{"compound": "CuZn₃InS₅", "space_group": "P1, triclinic", "method": "DFT-HSE06", "theoretical maximum gap around the Fermi energy [eV]": 2.188, "theoretical highest occupied to lowest unoccupied eigenvalue gap [eV]": 2.188}
{"compound": "Bi₂S₃", "space_group": "P1̄, triclinic", "system": "neutral S-site vacancy (4-fold site), 30-atom supercell", "measured": "undoped Bi2S3 (phase not stated): band gap = 1.3 eV (direct, approximate)", "method": "TASK", "theoretical maximum gap around the Fermi energy [eV]": 1.541, "theoretical highest occupied to lowest unoccupied eigenvalue gap [eV]": 1.541}
{"compound": "Lu₂SiO₅", "space_group": "P2₁/c, monoclinic", "system": "Zn substitutional on Si, on 1 of 4 sublattice sites", "measured": "undoped Lu2SiO5 (C2/c): optical gap = 6.6 eV (8 K)", "method": "DFT-PBEsol", "theoretical maximum gap around the Fermi energy [eV]": 3.828, "theoretical highest occupied to lowest unoccupied eigenvalue gap [eV]": 0.000}
{"compound": "NaScBi₂O₆", "space_group": "R3, rhombohedral", "system": "Sb substitutional on Bi (site 1 of 2), on 1 of 8 sublattice sites", "method": "DFT (LDA)", "theoretical maximum gap around the Fermi energy [eV]": 0.888, "theoretical highest occupied to lowest unoccupied eigenvalue gap [eV]": 0.888}
{"compound": "Al₄N₃P", "space_group": "Cmc2₁, orthorhombic", "system": "neutral N-site vacancy (site 2 of 2), 48-atom supercell", "method": "DFT-HSE06", "theoretical maximum gap around the Fermi energy [eV]": 1.200, "theoretical highest occupied to lowest unoccupied eigenvalue gap [eV]": 1.200, "total spin moment m_s of the cell [Bohr magnetons]": 1, "maximum local spin moment [Bohr magnetons]": 0.051}
{"compound": "Ga₇P₆As", "space_group": "R3, rhombohedral", "method": "M06", "theoretical maximum gap around the Fermi energy [eV]": 2.757, "theoretical highest occupied to lowest unoccupied eigenvalue gap [eV]": 2.757}
{"compound": "ZrAuIn", "space_group": "F4̄3m, cubic", "system": "Tl substitutional on In, on 1 of 8 sublattice sites", "method": "DFT-HSE06", "theoretical maximum gap around the Fermi energy [eV]": 0.676, "theoretical highest occupied to lowest unoccupied eigenvalue gap [eV]": 0.676}
{"compound": "Cs₃Cd₃SCl₅Br₃", "space_group": "Cm, monoclinic", "system": "two widely spaced dopants", "method": "M05-2X", "theoretical maximum gap around the Fermi energy [eV]": 4.848, "theoretical highest occupied to lowest unoccupied eigenvalue gap [eV]": 4.848}
{"compound": "Y₂S₂Se", "space_group": "Immm, orthorhombic", "method": "AM05", "theoretical maximum gap around the Fermi energy [eV]": 1.820, "theoretical highest occupied to lowest unoccupied eigenvalue gap [eV]": 1.820}
{"compound": "InGa₂Al₂P₅", "space_group": "I4̄m2, tetragonal", "system": "Cd substitutional on Ga, on 1 of 6 sublattice sites", "method": "DFT-r2SCAN", "theoretical maximum gap around the Fermi energy [eV]": 1.593, "theoretical highest occupied to lowest unoccupied eigenvalue gap [eV]": 0.000}
{"compound": "BaSnO3", "space_group": "I4/mcm", "measured": "BaSnO3 (perovskite, Pm-3m): band gap = 3.0 eV (approximate)", "method": "DFT-HSE06", "theoretical maximum gap around the Fermi energy [eV]": 2.590, "theoretical highest occupied to lowest unoccupied eigenvalue gap [eV]": 2.590}
{"compound": "triclinic La₂W₂O₉", "system": "Sn substitutional on W (6-fold site), on 1 of 4 sublattice sites", "method": "HISS", "theoretical maximum gap around the Fermi energy [eV]": 3.408, "theoretical highest occupied to lowest unoccupied eigenvalue gap [eV]": 3.408, "total spin moment m_s of the cell [Bohr magnetons]": 2, "maximum local spin moment [Bohr magnetons]": 0.843}
{"compound": "In₆P₂As₃Sb", "space_group": "C2, monoclinic", "system": "neutral Sb-on-P antisite defect (site 1 of 2), 36-atom supercell", "method": "DFT-HSE06", "theoretical maximum gap around the Fermi energy [eV]": 0.556, "theoretical highest occupied to lowest unoccupied eigenvalue gap [eV]": 0.556}
{"compound": "NaAgO", "space_group": "Cmme, orthorhombic", "method": "M11-L", "theoretical maximum gap around the Fermi energy [eV]": 1.153, "theoretical highest occupied to lowest unoccupied eigenvalue gap [eV]": 1.153}
{"compound": "Cr₄CoGaS₈", "space_group": "F4̄3m, cubic", "method": "DFT-HSE06", "remark": "doubtful", "theoretical maximum gap around the Fermi energy [eV]": 0.640}
{"compound": "B₂NP", "space_group": "P4̄m2, tetragonal", "system": "neutral P-on-N antisite defect, 64-atom supercell", "method": "DFT (LDA)", "theoretical maximum gap around the Fermi energy [eV]": 0.988, "theoretical highest occupied to lowest unoccupied eigenvalue gap [eV]": 0.988}
{"compound": "gahnite (ZnAl₂O₄)", "system": "Nb substitutional on Al, on 1 of 8 sublattice sites", "method": "DFT-HSE06", "theoretical maximum gap around the Fermi energy [eV]": 3.455, "theoretical highest occupied to lowest unoccupied eigenvalue gap [eV]": 1.695, "total spin moment m_s of the cell [Bohr magnetons]": 2, "maximum local spin moment [Bohr magnetons]": 1.489}
{"compound": "CdZn₄Te₅", "space_group": "Cm, monoclinic", "system": "neutral Te self-interstitial, 30-atom supercell", "method": "r2SCAN+D4", "theoretical maximum gap around the Fermi energy [eV]": 1.289, "theoretical highest occupied to lowest unoccupied eigenvalue gap [eV]": 1.289}
{"compound": "BaLaNO", "space_group": "R3m", "method": "DFT-HSE06", "theoretical maximum gap around the Fermi energy [eV]": 1.949, "theoretical highest occupied to lowest unoccupied eigenvalue gap [eV]": 1.949}
{"compound": "Na₂MgZrSe₄", "space_group": "P2/m, monoclinic", "method": "DFT-PBEsol", "theoretical maximum gap around the Fermi energy [eV]": 0.624, "theoretical highest occupied to lowest unoccupied eigenvalue gap [eV]": 0.624}
{"compound": "monoclinic InNbO₄", "method": "DD-r2SCANH", "theoretical maximum gap around the Fermi energy [eV]": 5.550, "theoretical highest occupied to lowest unoccupied eigenvalue gap [eV]": 5.550}
{"compound": "TcCl3", "space_group": "R-3m", "system": "Se substituting for Cl (site 2 of 3), 1 in 18", "method": "r2SCAN+rVV10", "remark": "doubtful: the cells may be in different spin or electronic states, so their differences needn't come from the stated change", "theoretical maximum gap around the Fermi energy [eV]": 0.350, "theoretical highest occupied to lowest unoccupied eigenvalue gap [eV]": 0.291}
{"compound": "NbMoS₃Se", "system": "two-dimensional structure", "method": "DFT (LDA)", "theoretical maximum gap around the Fermi energy [eV]": 1.071, "theoretical highest occupied to lowest unoccupied eigenvalue gap [eV]": 0.000}
{"compound": "Pb₂CdSnSe₄", "space_group": "P2/m, monoclinic", "system": "neutral Se-on-Cd antisite defect, 32-atom supercell", "method": "PBE0-1/3", "theoretical maximum gap around the Fermi energy [eV]": 1.259, "theoretical highest occupied to lowest unoccupied eigenvalue gap [eV]": 1.259}